Within LDA, MgSn2O3 in Pmn2_1, orthorhombic is found to have a hole mass (harmonic mean over directions) of 0.467 m_e.
Within r2SCAN, Ni3Mn3Fe in R3m, rhombohedral is found to have a volume of 10 Å³/atom.
ordered Hf0.25Zr0.5Ti0.25O2 in C222, orthorhombic was studied in LDA, where its theoretical smallest direct gap equals 2.992 eV.
Within PBEsol, Zn2MgSeTe2 in P3m1, trigonal is found to have a volume of 28 Å³/atom.
SnZnBr6 in R-3, rhombohedral was studied in BLYP, where its formation energy equals -0.7 eV/atom.
Sc2Sr2O5 in P4/mmm, tetragonal was studied in r2SCAN, where its volume equals 14 Å³/atom.
Al3Pt2Co3 in R-3m, rhombohedral (at the lattice parameters of Co3Pt2Ni3) was studied in PBEsol, where its density of states within about 0.2 eV of the Fermi level equals 0.855 states/eV per atom, its spin polarisation near the Fermi level equals -54.26 % and its largest spin moment on one atom equals 1.446 μB.
Within optB88-vdW, InPd3Mg4 in P4/mmm, tetragonal is found to have a density of states within about 0.2 eV of the Fermi level of 0.323 states/eV per atom.
Hf2ZrSiC4 in P3m1 (P3m1 order with 10% unlike pairs) was studied in HSE06, where its theoretical band gap equals 1.8 eV.
MnCuO2 in P-1, triclinic (-0.5% uniaxial strain parallel to [100]) was studied in r2SCAN, where its largest spin moment on one atom equals 3.695 μB, its energy relative to the unstrained cell equals 0.249 meV/atom and its uniaxial stress, positive in tension equals -1.091 GPa. When unstrained MnCuO2 (triclinic low-temperature crednerite (C-1 setting), P-1) is measured, the ordered moment is 3.03 μB (for Mn, 4 K, neutron powder diffraction).
Within r2SCAN, Sn6Cu3Ag2Pd in P3m1, trigonal is found to have a density of 8.334 g/cm³, a mean distance to the nearest neighbour of 2.661 Å, a lattice constant a of 4.188 Å, a lattice constant c of 16.07 Å and a mean distance from the Pd site to its 8 nearest neighbours of 2.737 Å.
Within LDA, 1T-NbS2 in P-3m1 (at 1.5 GPa) is found to have a volume of 17 Å³/atom.
Within rev-vdW-DF2, GeS2 in P2_1/c, monoclinic (at the lattice parameters of SiS2) is found to have a mean electron effective mass of 0.58 m_e.
Within WC, Al4Co3Pt in Im-3m, cubic is found to have a density of states within about 0.2 eV of the Fermi level of 0.445 states/eV per atom, a spin polarisation near the Fermi level of 47.34 % and a largest spin moment on one atom of 0.484 μB.
Within rVV10, VNi2Te6 in C2/m is found to have a lattice constant a of 12.54 Å, a lattice constant b of 3.798 Å, a lattice constant c of 10.87 Å, a density of 6.598 g/cm³, a mean distance to the nearest neighbour of 2.626 Å and a β of the conventional cell of 114.7 °.
Within HSE06@PBE, Ge2SiN4 in Fd-3m, cubic is found to have a theoretical smallest direct gap of 2.939 eV.
Within LDA, HfIr5Al4 in P4/mmm (+2.25% uniaxial strain along [001], other dimensions held) is found to have a density of states within about 0.2 eV of the Fermi level of 0.228 states/eV per atom.
Within PBEsol+D3(BJ)+U, an ultrathin sheet of ordered CuBr0.5I0.5 (remark: doubtful) is found to have an electron affinity of 3.1 eV.
Within optB88-vdW, MoSi2 in Pnma, orthorhombic is found to have a density of states within about 0.4 eV of the Fermi level of 0.110 states/eV per atom.
Within r2SCAN, MgHg2PbTe4 in R3m, rhombohedral is found to have a volume of 38 Å³/atom.
VSi2C3 in Cm was studied in r2SCAN+rVV10, where its density of states within about 0.4 eV of the Fermi level equals 0.297 states/eV per atom, its spin polarisation near the Fermi level equals 83.70 % and its largest spin moment on one atom equals 1.055 μB.
Within PBEsol, ordered Rb0.5K0.5C in Cc, monoclinic is found to have a formation energy of 0.4 eV/atom.
Within PET-MAD-S 1.6 (machine-learned potential), Zn2Au2Ca3Sb4 in P-3m1, trigonal (ε_biax = -2.4% in the (0001) plane) is found to have a volume of 25 Å³/atom.
Within evGW@r2SCAN, NbAlO4 in P2/c, monoclinic is found to have a theoretical band gap of 5.7 eV.
Within r2SCAN, HgInLaS3 in Cmcm, orthorhombic (-0.5% uniaxial strain parallel to [100]) is found to have a lattice constant a of 4.257 Å, a lattice constant b of 14.84 Å, a lattice constant c of 10.76 Å, a density of 5.380 g/cm³, a mean distance to the nearest neighbour of 2.590 Å and a shortest distance from In to its first shell of neighbours of 2.760 Å.
Co3V in I4/mmm, tetragonal was studied in MACE-MPA-0 (machine-learned potential), where its lowest optical phonon at the zone centre (negative if imaginary) equals 158.2 cm⁻¹.
ordered ZrTa1.5Nb0.5N in P4mm, tetragonal (ε_biax = +1.6% in the (001) plane) was studied in r2SCAN+SOC, where its density of states within about 0.2 eV of the Fermi level equals 0.611 states/eV per atom, its energy relative to the unstrained cell equals 7.416 meV/atom and its mean in-plane stress, positive in tension equals 4.690 GPa.
Within PET-OMat-S (machine-learned potential), MnO2 in Pnnm, orthorhombic ((001)-plane biaxial strain: +1.5%, cell clamped out of plane) is found to have an energy relative to the unstrained cell of 5.081 meV/atom and a mean in-plane stress, positive in tension of 5.296 GPa.
C9H3Cl2NO2S in C2/c, monoclinic (under an applied pressure of 1.5 GPa) was studied in r2SCAN+D4 (remark: doubtful), where its hole mass (harmonic mean over directions) equals 4.378 m_e.
Ir3YSi2 in P6/mmm, hexagonal was studied in r2SCAN, where its density of states within about 0.2 eV of the Fermi level equals 0.292 states/eV per atom.
Within HSE06, ordered CdS0.25Se0.5Te0.25 in Amm2, orthorhombic is found to have a theoretical band gap of 1.1 eV.
Within PBEsol, In3AgSb3 in I4mm, tetragonal (under an applied pressure of 1.5 GPa) is found to have a volume of 24 Å³/atom.